| formula | symmetry | method | mean atomic volume [Å^3/atom] | experiment |
|---|---|---|---|---|
| cubic iron nickel gallium nitride Fe$_{6}$NiGaN$_{2}$ | Fm-3m, no. 225 | r2SCAN | 11 | - |
| perovskite ScCrO$_{3}$ | - | r²SCAN+U | 10 | - |
| hexagonal Ca-Al compound CaAl$_{5}$ | P6/mmm, no. 191 | r²SCAN+rVV10 | 20 | - |
| tetradymite-type Bi2Te2Se | R-3m | r²SCAN+rVV10 | 33 | - |
| monoclinic calcium copper hafnium sulfide Ca$_{2}$Cu$_{2}$HfS$_{5}$ | C2/m, no. 12 | HSE06 | 20 | - |
| orthorhombic strontium copper oxide Sr$_{2}$Cu$_{3}$O$_{5}$ | Cmmm, no. 65 | r²SCAN+U | 13 | - |
| K2AgTaS4 | Fddd | r²SCAN+rVV10 | 27 | volume 27.69 Å³/atom (diffraction) |
| orthorhombic neodymium silver telluride Nd$_{5}$AgTe$_{4}$ | Immm, no. 71 | r2SCAN | 32 | - |
| monoclinic molybdenum nickel antimonide Mo$_{2}$NiSb | C2/m, no. 12 | r2SCAN | 16 | - |
| cubic Mo-Pt compound MoPt$_{3}$ | Pm-3m, no. 221 | r2SCAN | 15 | - |
| ReAl6 | Cmcm | r2SCAN | 16 | - |
| cubic Zr-Rh compound ZrRh$_{7}$ | Fm-3m, no. 225 | r2SCAN | 14 | - |